Calculated properties

* SnSi₃Ge₄ [P3m1, no. 156]: PET-OMAD-S (machine-learned potential) ΔHf 0.07 eV per atom
* gallium sulfide GaS, nanosheet: PET-OMat-S (machine-learned potential) ΔHf -0.65 eV per atom
* yttrium scandium indium nitride Y₂ScInN₄ [I4̄m2, no. 119]: DFT-PBEsol ΔHf -1.37 eV per atom
* vanadium hafnium niobium oxide VHf₂NbO₈ [Cmm2, no. 35]: DFT-PBEsol ΔHf -3.08 eV per atom
* molybdenum tin platinum sulfide MoSnPt₂S₈ [C2/m, no. 12]: DFT-PBEsol (remark: doubtful: it includes the strain energy of another functional's geometry) ΔHf -0.42 eV per atom
* ZnGeO2 [P4/nmm]: vdW-DF-C09 (remark: doubtful: it includes the strain energy of another functional's geometry) ΔHf -1.26 eV per atom
* titanium tantalum oxide TiTaO₄ [I4₁md, no. 109]: DFT-PBEsol ΔHf -2.96 eV per atom
* titanium molybdenum germanide TiMoGe [P3m1, no. 156]: TPSS ΔHf -0.04 eV per atom
* TmMn₅Ga₇ intermetallic [Imm2, no. 44]: DFT-PBE ΔHf -0.23 eV per atom
* rock-salt CdTe [Fm-3m]: DFT-PBE ΔHf -0.28 eV per atom [experimental value: CdTe (F-43m): formation enthalpy = -92.5 kJ/mol (single crystal, 298 K)]
* B2 GaIr: DFT (LDA) ΔHf -0.41 eV per atom [experimental value: formation enthalpy = -86.6 kJ/mol, or -0.449 eV per atom (give or take 0.019, by direct synthesis calorimetry)]
* SiC [P6₃/mmc, no. 194]: DFT (LDA) ΔHf 0.40 eV per atom [experimental value: SiC (phase not stated): formation enthalpy = -65.3 kJ/mol (298 K)]
* vanadium molybdenum carbide VMoC₂ [R3̄m, no. 166]: RPBE (remark: doubtful: it includes the strain energy of another functional's geometry) ΔHf -0.18 eV per atom
* Ge2S3Te [Ima2]: DFT-PBE ΔHf -0.08 eV per atom
* Ga5AlP4As2 [Cm]: DFT-PBEsol ΔHf -0.39 eV per atom
* Cd₁₀SSe₉ [Cm, no. 8]: optB88-vdW (remark: doubtful: it includes the strain energy of another functional's geometry) ΔHf -0.62 eV per atom